Simulation summary

* Ta4MnS8 (P6_3/mmc, #194): GGA-PBE maximum local spin moment 3.887 Bohr magnetons [experiment: Mn0.25TaS2 (alloy): ordered moment 4.2 μB (for Mn, 4.2 K)]
* double perovskite LiLa2RuO6: PW91 maximum local spin moment 1.709 Bohr magnetons [experiment: ordered moment 2.2 μB (powder, for Ru, neutron diffraction)]
* AlVC2 (P3m1, #156): GGA-PBEsol maximum local spin moment 0.244 Bohr magnetons
* KLi2FeO3 (Cmcm): r²SCAN maximum local spin moment 3.850 Bohr magnetons
* Y4Co4CuP8 (Amm2): GGA-PBE maximum local spin moment 0.500 Bohr magnetons
* Mn2SSe (P-6m2, #187), +2% uniaxial strain parallel to [1-100]: GGA-PBE maximum local spin moment 3.622 Bohr magnetons
* CoBr2, freestanding sheet: rSCAN maximum local spin moment 2.518 Bohr magnetons
* Cs2TlFeF6 (Fm-3m, #225): WC maximum local spin moment 4.036 Bohr magnetons
* CrCl3, freestanding sheet: GGA-PBEsol maximum local spin moment 2.836 Bohr magnetons
* CdCoMn4O8 (F-43m, #216): PBE+U maximum local spin moment 4.080 Bohr magnetons
* FeLa2BiO6 (R-3), -0.8% uniaxial strain along [1-100]: GGA-PBE maximum local spin moment 4.123 Bohr magnetons
* Fe2V4O13 (Fmmm, #69): r²SCAN maximum local spin moment 3.750 Bohr magnetons